Simulation summary

LaZnGa2 in R-3m, on the lattice of LaAuGa2
functional: r2SCAN
basal-plane ρλ: 21.09 10⁻¹⁶ Ω m²
ρ0λ along c: 19.07 10⁻¹⁶ Ω m²

MgCdSc8Zr2 in I4/mmm, tetragonal
functional: vdW-DF2
E_form: -0.04 eV per atom

Li2BaSe2 in P-3m1, trigonal
functional: PBEsol+D3(BJ)
softest optical mode frequency at q = 0 (negative if unstable): 99.39 cm-1

CrPt3 in Pm-3m, cubic, constrained to the CrAu3 lattice
functional: SCAN
theoretical electronic band gap: 0.00 eV

SrPbMo2O8 in I-4, tetragonal
functional: r2SCAN
mh* (harmonic average over directions): 2.010 m_e
highest zone-center phonon frequency of the computed cell: 893.7 cm-1
ΔH_mix relative to PbMoO4 (I41/a) and SrMoO4 (I41/a): -0.271 meV atom⁻¹

n = 3 Ruddlesden–Popper Sr4Ti3O10, (110) biaxial strain, ε∥ = +1.6%, ε⊥ = 0
functional: r2SCAN
softest optical mode frequency at q = 0 (negative if unstable): -116.0 cm-1
ε∞ (isotropic average): 5.101
zero-frequency electronic refractive index (directional average): 2.259
lab value: unstrained Sr4Ti3O10 (I4/mmm): electronic permittivity 4.7 (powder, infrared reflectivity fit)

Sr4PbTe5 in I4/mmm, tetragonal
functional: r2SCAN
conduction-band effective mass: 0.19 m_e

Al5C3N in P63mc, -1.5% biaxial strain in the (10-10) plane
functional: r2SCAN
cell length c: 21.36 Å
density ρ: 3.091 g/cm³
⟨dNN⟩: 1.906 Å
shortest Al–neighbor distance in the first coordination shell: 1.823 Å
d_max from Al to its first coordination shell: 2.099 Å
strain along the (10-10) plane normal: 0.796 %
lab value: unstrained Al5C3N (P63mc): a = 3.281, c = 21.67 Å (X-ray diffraction), density 3.039 g/cm³ (X-ray density, X-ray diffraction)

CuInSiS4 in I-4, tetragonal
functional: HSE06
conduction-band effective mass: 0.29 m_e

NaRbKSb in F-43m, cubic
functional: PBEsol
average volume per atom: 37.2 Å³/atom

Hg6Se5S in C2, monoclinic
functional: LDA
average volume per atom: 23.8 Å³/atom

Ba2Au4AlGaGe2 in C222, orthorhombic
functional: r2SCAN
density ρ: 9.364 g/cm³
⟨dNN⟩: 2.796 Å
a-axis length: 6.491 Å
b-axis length: 10.99 Å
cell length c: 6.485 Å
average bond length from Ga to its 4 closest atoms: 2.656 Å

Hf3Au6Zn2Ga in Immm, orthorhombic
functional: HSE06
average volume per atom: 17.7 Å³/atom

MgP2 in Pna21, orthorhombic
functional: r2SCAN
softest optical mode frequency at q = 0 (negative if unstable): 67.84 cm-1
ε∞ (isotropic average): 6.788
zero-frequency electronic refractive index (directional average): 2.605

Ga4AlSb5 in Imm2, orthorhombic
functional: r2SCAN
softest optical mode frequency at q = 0 (negative if unstable): 49.98 cm-1

PbSnSSe in R-3m, rhombohedral, under biaxial strain of -3% in the (0001) plane
functional: PBEsol
E(ε) − E(0): 11.96 meV atom⁻¹
average in-plane stress (tensile positive): -2.479 GPa

FeVF6 in Fm-3m
functional: r2SCAN
remark: not the ground state; doubtful: the cells may be in different spin or electronic states, so their differences needn't come from the stated change
magnetization M: 0.84 μB per atom

CdZn4Se4Te in R3m, -1.6% biaxial strain in the (11-20) plane
functional: Stillinger-Weber (force field)
remark: without LO-TO splitting
top zone-centre optical mode: 332 cm-1

Fe2SnSi in Immm, orthorhombic
functional: r2SCAN
average volume per atom: 12.5 Å³/atom

lanthanum orthoantimonate in Cmmm, orthorhombic
functional: r2SCAN
mh* (harmonic average over directions): 1.073 m_e

La3RuZn2 in P4/mmm, tetragonal, under biaxial strain of -2.4% in the (001) plane
functional: HSE06
softest optical mode frequency at q = 0 (negative if unstable): 51.10 cm-1

Ag2ZnPbS4 in I-4, tetragonal, under biaxial strain of -1% in the (001) plane
functional: r2SCAN50
theoretical electronic band gap: 3.06 eV

Zr2CO in R-3m, rhombohedral, -1% [0001] uniaxial strain
functional: OFR2
theoretical electronic band gap: 0.00 eV

TiNbVBi in I4/mmm, tetragonal
functional: HISS
remark: without LO-TO splitting
top zone-centre optical mode: 268 cm-1